Simulation summary

## hexagonal AlZnNiZr (space group P-6m2)
r²SCAN+rVV10 results
DOS near EF (about ±0.2 eV): 0.304 states/eV per atom

## tetragonal PtNiRh10 (space group I4/mmm)
rVV10 results
net magnetization: 0.1 μ_B/atom

## monoclinic MoV2Te6 (space group C2/m), -2.25% axial strain in the [010] direction
HISS results
DOS near EF (about ±0.2 eV): 0.207 states/eV per atom

## orthorhombic IrRuY (space group Imma), ε_biax = +1.5% in the (001) plane
HSE results
DOS near EF (about ±0.2 eV): 0.675 states/eV per atom
E_strained − E_unstrained: 5.105 meV per atom
average in-plane normal stress (+ tensile, − compressive): 3.130 GPa

## cubic ordered Na0.25Li0.75Br (space group Pm-3m)
GGA-PBEsol results
transverse acoustic velocity vT in polycrystalline form: 2.181 km s⁻¹
Debye temperature from elastic constants: 258.7 K

## Zr2SSe2Te (space group P3m1)
rVV10 results
lowest zone-centre optic mode frequency (negative when imaginary): 25.07 cm⁻¹

## orthorhombic SbNbO4 (space group Cmc21), +1.6% equibiaxial strain in (001), other strain components zero
r²SCAN+SOC results
calculated min. direct gap: 2.767 eV
measured: unstrained SbNbO4 (Pna21): band gap 3.1 eV (powder, diffuse reflectance)

## Sr4As2ClBr (space group P2/m)
vdW-DF3-opt1 results
formation enthalpy: -1.8 eV/atom

## tetragonal RhMoWTa (space group P4mm)
GGA-PBEsol results
bulk modulus: 272 GPa

## rhombohedral Al3CoTa2 (space group R-3m)
WC results
remark: without LO-TO splitting
highest optical phonon frequency at Γ: 563 cm⁻¹

## SrCd2F6 (space group P-31m)
DFT-LDA results
static relative permittivity: 9

## MgAuZn2Se4 (space group I-42m)
HSE results
V/N: 24 A^3/atom

## hexagonal ZnZrHf (space group P63/mmc)
r²SCAN results
DOS near EF (about ±0.2 eV): 1.210 states/eV per atom
free-carrier plasma energy averaged over all directions: 3.793 eV
Drude plasma frequency for light polarized in the basal plane: 3.483 eV
c-axis Drude plasma frequency: 4.347 eV
ρ0λ averaged over transport directions: 11.15 10⁻¹⁶ Ω m²
product of resistivity and electron mean free path in the ab plane: 12.95 10⁻¹⁶ Ω m²

## cubic Pb5Sn3Ir4 (space group P-43m)
HSE results
Hill-averaged shear modulus GH: 28.76 GPa
Hill-averaged Young's modulus: 79.32 GPa
maximum zone-centre vibrational frequency of the computational cell: 152.6 cm⁻¹
mixing enthalpy with respect to Fm-3m IrSn2 and Fm-3m IrPb2: 23.38 meV per atom
polycrystalline Poisson's ratio ν (Hill average): 0.379
longitudinal sound speed in the polycrystalline material: 3.367 km s⁻¹

## hexagonal AlZr4C2As (space group P-6m2), constrained to the Zr4SnC2As lattice
r²SCAN+SOC results
DOS near EF (about ±0.2 eV): 0.437 states/eV per atom

## ScSnIO6 (space group P312), -1.2% biaxial strain in the (0001) plane
HSE results
calculated min. direct gap: 2.263 eV